Computed values

compound & space group & case & functional & remark & result & observed \\
\hline
α-lithium gallate & - & - & PBEsol & - & volume 8.9 Å³/atom & LiGaO2 (Pna21): volume = 10.75 Å³/atom (diffraction) \\
KNaH2 & P4/mmm, #123 & - & PET-OMat-S (machine-learned potential) & - & volume 19.0 Å³/atom & - \\
(11-20)-oriented InGa2Sb3 surface & P3m1, #156 & film thickness 6.6 Å & PET-OMat-S (machine-learned potential) & - & surface energy 0.40 J/m2 & - \\
(100)-oriented CSi2 surface & Imm2, #44 & film thickness 9.7 Å & RPBE & - & ionization potential 5.22 eV & - \\
zinc tungstate (ZnWO4) & - & slab model of the (001) surface, ~7 Å thick, outermost O replaced by Se & PBE & - & calculated smallest direct gap 0.658 eV & - \\
(100)-oriented Cu2TlSe2 surface & I4/mmm, #139 & film thickness 7.6 Å & BLYP & doubtful: it includes the strain energy of another functional's geometry & surface energy 0.08 J/m2 & - \\
indium (In) & P6_3/mmc, #194 & (0001) surface plane, film thickness 8.3 Å & PBEsol+D3(BJ) & - & calculated band gap 0.00 eV & bulk In (I4/mmm): band gap = 0 eV (a metal, no gap) \\
(110)-oriented LiLu2Pt surface & Fm-3m, #225 & film thickness 4.8 Å & PBEsol & - & surface energy 1.13 J/m2 & - \\
HfSeTe & P3m1, #156 & 2D sheet, 1 monolayer & PBE+D3(BJ) & - & work function 4.75 eV & - \\
(101)-oriented L10 iron platinum surface & P4/mmm, #123 & film thickness 10.9 Å & PBE & - & density of states within about 0.2 eV of the Fermi level 0.819 states/eV per atom; spin polarisation near the Fermi level -51.39 %; largest spin moment on one atom 2.915 μB & - \\
(100)-oriented YAg2 surface & I4/mmm, #139 & film thickness 3.6 Å & LDA & - & surface energy 1.51 J/m2 & - \\
Ge4TeSe3 & R3m & neutral Te vacancy, 32-atom cell, from the pure elements & PBE & doubtful: it includes the strain energy of another functional's geometry & formation energy 1.08 eV & - \\
(10-10)-oriented C14 Laves phase ZrRu2 surface & - & film thickness 4.4 Å & PBEsol & - & surface energy 2.68 J/m2 & - \\
(100)-oriented YSc2InN4 surface & I-4m2, #119 & film thickness 6.9 Å & PBEsol & - & ionization potential 3.76 eV & - \\
(0001)-oriented dhcp cobalt surface & - & film thickness 14.1 Å & LDA & - & work function 5.33 eV & Co (hcp, P63/mmc): work function = 5.1 eV ((0001) face, 300 K, photoemission) \\
In6Se5S & Cm, #8 & 2D sheet, 2 monolayers & PBE0@PBE & - & calculated smallest direct gap 2.379 eV & - \\
(110)-oriented CoPdNi surface & I4mm, #107 & film thickness 5.5 Å & PBE & - & density of states within about 0.2 eV of the Fermi level 1.346 states/eV per atom; spin polarisation near the Fermi level -78.93 %; largest spin moment on one atom 1.986 μB & - \\
LaScY2O6 & R3, #146 & - & LDA & - & volume 13.8 Å³/atom & - \\
In5GaTe4Se2 & - & 2D sheet & PBE & - & ionization potential 5.48 eV & - \\
(100)-oriented Ga2AlP2Sb surface & I-4m2, #119 & film thickness 8.1 Å & PBE & - & surface energy 0.60 J/m2 & - \\
ZrTa4C5 & C2/m, #12 & neutral V(Ta) center (site 1 of 2), simulation box of 30 atoms & PBE & - & density of states within about 0.4 eV of the Fermi level 0.251 states/eV per atom & - \\
AgSe3 & Im-3m & - & WC & doubtful & density of states within about 0.4 eV of the Fermi level 0.485 states/eV per atom & - \\
SrCu2O3 & Pmmn & (100) surface, 4.0 Å film & PBEsol & doubtful: it includes the strain energy of another functional's geometry & surface energy 1.14 J/m2 & - \\
(100)-oriented Ga2InAsSb2 surface & I-4m2, #119 & film thickness 8.3 Å & PBE+D3 & - & work function 4.30 eV & - \\
1T-NbS2 & P-3m1 & - & PBE+D3(BJ) & - & lattice constant a 3.321 Å; lattice constant c 5.734 Å; density 4.761 g/cm³; mean distance to the nearest neighbour 2.469 Å; mean spacing of the layers 5.734 Å & NbS2 (P-3m1): a = 3.42, c = 5.938 Å (film, 293 K, synchrotron powder XRD); NbS2 (R3m): density = 4.54 g/cm³ \\
lanthanum monosilicide (LaSi) & Cmcm, #63 & (100) surface plane, film thickness 6.9 Å & PBE & - & density of states within about 0.2 eV of the Fermi level 0.865 states/eV per atom & - \\
AlInSb2 & P-4m2, #115 & - & HSE06@PBE & - & calculated band gap 0.84 eV & - \\
(100)-oriented Pt2GeSi surface & Pmn2_1, #31 & film thickness 7.3 Å & PBE & - & mean distance to the nearest neighbour 2.418 Å; distance between the film's outermost nuclei 5.935 Å; shortest distance between two atoms 2.355 Å & - \\
zinc silicon nitride (ZnSiN2) & R3m, #160 & (11-20) surface plane, film thickness 9.2 Å & PBE & - & ionization potential 5.41 eV & - \\
RuCuAl4 & R-3m & - & LDA & - & density of states within about 0.4 eV of the Fermi level 0.389 states/eV per atom & - \\
Al2Ga2P3As & Amm2, #38 & - & PBE & - & volume 21.7 Å³/atom & - \\
Fe2CoAu & Pmmm & - & PET-OMat-S (machine-learned potential) & - & bulk modulus 119 GPa & - \\